First-principles data

When VWMo2S6Se2 (space group P1, no. 1) is calculated with r2SCAN+D3(BJ), the mean atomic volume is 18.2 A^3/atom.
When MgZn2In2O6 (space group R3m) is calculated with PBEsol, the mean atomic volume is 12.7 A^3/atom.
When In5N2As3 (space group I-4m2, no. 119) is calculated with HSE06, the mean atomic volume is 22.3 A^3/atom.
When cubic potassium tantalate ((110) plane strained biaxially by +0.75%) is calculated with WC, the mean atomic volume is 12.8 A^3/atom. In experiments on unstrained KTaO3 (Pm-3m), the volume is 12.69 Å³/atom (298 K, diffraction).
We ran r2SCAN on In2Ga5Sb7 (space group R3m, no. 160) and found that its mean atomic volume is 30.6 A^3/atom.
When CsNaSeF6 (space group P312, no. 149) ((0001) plane strained biaxially by +2%) is calculated with PBEsol, the mean atomic volume is 20.6 A^3/atom.
When Mg6IrRh2Cu3 (space group C2/m, no. 12) (at 6 gigapascals) is calculated with PET-OMAD-S (machine-learned potential), the mean atomic volume is 14.0 A^3/atom.
We ran r2SCAN on SbGaN2 (space group R3m, no. 160) (remark: doubtful: it relaxed to a cell whose proportions differ from the given one's by over 8%) and found that its mean atomic volume is 15.8 A^3/atom.
We ran r2SCAN on LiClF2 (space group P63/mmc, no. 194) and found that its mean atomic volume is 13.2 A^3/atom.
We ran PBEsol on TaVMoIr (space group F-43m, no. 216) and found that its mean atomic volume is 14.9 A^3/atom.
When lanthanum nickel borocarbide (space group I4/mmm, no. 139) is calculated with MACE-MPA-0 (machine-learned potential), the mean atomic volume is 11.8 A^3/atom.
We ran EAM (force field) on Pt3Ag2Cu (space group P-3m1) and found that its mean atomic volume is 14.6 A^3/atom.
When 1T-platinum disulfide is calculated with GFN1-xTB (tight binding), the mean atomic volume is 16.0 A^3/atom. In the lab, it shows a volume of 18.26 Å³/atom (diffraction).
We ran PET-OMat-S (machine-learned potential) on MgW2Si2 (space group P4/mbm, no. 127) and found that its mean atomic volume is 14.8 A^3/atom.
When RbK2TlCl4 (space group P2/m, no. 10) is calculated with SevenNet-l3i5 (machine-learned potential), the mean atomic volume is 34.4 A^3/atom.
When RuIn2 (space group Fddd, no. 70) (at 3 gigapascals) is calculated with r2SCAN, the mean atomic volume is 17.9 A^3/atom.
When MnCoPtNi (space group Pmmm) (-1.5% biaxial strain in the (001) plane) is calculated with HSE06, the mean atomic volume is 13.5 A^3/atom.
When InAuSb2 (space group Cmmm) is calculated with r2SCAN, the mean atomic volume is 26.2 A^3/atom.
When BaAsBS4 (space group C2/m, no. 12) is calculated with PBEsol, the mean atomic volume is 24.4 A^3/atom.
When VRh (space group Pm-3m, no. 221) is calculated with PET-OMat-S (machine-learned potential), the mean atomic volume is 14.1 A^3/atom. Experiment gives VRh (P4/mmm) a volume of 13.58 Å³/atom (diffraction).
We ran r2SCAN on PdAl2 (space group P-62m) and found that its mean atomic volume is 15.0 A^3/atom.
When MgAu6In (space group P-6m2, no. 187) is calculated with PET-OMAD-S (machine-learned potential), the mean atomic volume is 17.3 A^3/atom.
We ran HSE06 on Ti2Sn (space group P-62m) and found that its mean atomic volume is 18.4 A^3/atom. When Ti2Sn (P63/mmc) is measured, the volume is 17.81 Å³/atom (diffraction).
We ran PBEsol+D3(BJ) on Ba2MgH6 (space group P-3m1, no. 164) and found that its mean atomic volume is 13.1 A^3/atom.